First-principles data

[PBEsol] Rb2AuAgS2 in C2/m: me* = 0.32 m_0
[HISS] Ni4LiCu in P2/m (remark: doubtful): mixing energy relative to Ni2Cu and Ni2Li in the P-3m1 structure = -110.3 meV atom⁻¹
[PBEsol] GeSiCSn in P3m1: DOS within ~0.2 eV of EF = 0.069 states/eV per atom
[PBEsol] Sn3MgSe2Te2 in R3m: mean atomic volume = 27.4 Å³ per atom
[PBEsol] RbCs2TeH in P4/mmm (remark: without LO-TO splitting): highest-frequency Γ mode without LO–TO splitting = 647 cm-1
[PBEsol] Mg2CdZnS4 in P-4m2: mean atomic volume = 22.2 Å³ per atom
[DSH] Ag3As11 in Cm, +2% biaxial strain parallel to (001), zero out-of-plane strain: calculated lowest direct band-gap energy E_dir = 1.330 eV
[HSE06+D3(BJ)] SnPtS3Se in Cm, +1% axial strain in the [001] direction: mean atomic volume = 20.8 Å³ per atom
[BEEF-vdW] Y2Sc2Sn2N in I4/mmm: formation enthalpy = -1.08 eV atom⁻¹
[HSE06] B2PAs in P-4m2, at 16 GPa: calculated energy band gap = 1.71 eV
[r2SCAN+SOC] θ-Al2Cu in I4/mcm: mean atomic volume = 14.4 Å³ per atom; vs observed: volume 14.96 Å³/atom (diffraction)
[HSE06] ZrS in P4/nmm: DOS within ~0.4 eV of EF = 0.422 states/eV per atom
[PET-OMat-S (machine-learned potential)] A15 Nb3Rh, -1% axial strain in the [110] direction: mean atomic volume = 17.2 Å³ per atom; vs observed: unstrained Nb3Rh (Pm-3n): volume 16.73 Å³/atom (diffraction)
[LDA] Al3GaN4 in Amm2: formation enthalpy = -1.42 eV atom⁻¹
[PBEsol] SnPbSi2O8 in C2/m: min. optical phonon freq. at Γ (imag. as negative) = 90.69 cm-1
[BEEF-vdW] Sr5Se4Te in Immm, +2.4% uniaxial strain along [001]: strain energy = 3.193 meV atom⁻¹, uniaxial stress (tension positive) = 1.310 GPa